1. VNi [Pm-3m]: LDA density of states within about 0.2 eV of the Fermi energy 2.111 states/eV per atom, mean carrier speed at the Fermi energy 2.307 10⁵ m/s, largest on-site spin moment 0.000 Bohr magnetons
2. CaSiF6 [R-3], +2% uniaxial strain along [0001]: r2SCAN (remark: doubtful: it relaxed to a cell whose proportions differ from the given one's by over 8%) V/N 13 Å3/atom
3. Sr2CoGe [R3m], +2% uniaxial strain along [0001]: HSE06 (remark: doubtful) mean carrier speed at the Fermi energy 3.744 10⁵ m/s
4. PbSn2ZnTe4 [Pmm2], at 1 GPa: PBEsol R(589 nm) 68.05 %, 589 nm refractive index 4.120, extinction coefficient k at 589 nm 5.036, 193 nm refractive index 1.244, extinction coefficient k at 193 nm 2.037
5. Zr3Nb3Ge2Si [P-62m]: SevenNet-0 (machine-learned potential) compression modulus 150 GPa
6. ordered In0.5Ga0.5S0.5Te0.5 [Ima2]: r2SCAN V/N 28 Å3/atom
7. MgAg2SiTeSe3 [Cm]: PET-OMat-S (machine-learned potential) Voigt–Reuss–Hill shear modulus 14.07 GPa, Hill-averaged Young's modulus 38.21 GPa, Poisson's ratio (Hill) 0.358, speed of sound (longitudinal, polycrystalline) 3.633 km s⁻¹, speed of sound (shear waves, polycrystal) 1.709 km s⁻¹, elastic Debye temperature θD 190.3 K
8. Zr2TiSe3Te3 [P3m1], at 4.5 GPa: PBEsol+DMFT largest long-lived d-shell local moment in the paramagnetic state 0.095 Bohr magnetons, largest unscreened (instantaneous) d-shell local moment 1.546 Bohr magnetons, mass enhancement m*/m 1.053
9. CoW [Pm-3m]: LDA (remark: not the ground state; doubtful) V/N 13 Å3/atom
10. BaTaNO2 [P4/mmm]: GW (G₀W₀@PBE) theoretical Eg 0.9 eV; vs lab value: BaTaNO2 (cubic perovskite, Pm-3m): band gap = 1.8 eV (powder, diffuse reflectance)
11. Ba2PtCu [P21/m]: PET-OMAD-S (machine-learned potential) formation energy per atom -0.4 eV/atom
12. KYSe2 [R-3m]: HSE06 theoretical minimum vertical band gap 3.682 eV